full-Heusler Co2FeSi
functional: PET-OMATPES (a learned potential that was trained on r2SCAN), at its own relaxed structure and not DFT's
ΔHf: -0.43 eV atom⁻¹
lab value: formation enthalpy -154 kJ/mol (powder, 298 K, high-temperature direct synthesis calorimetry)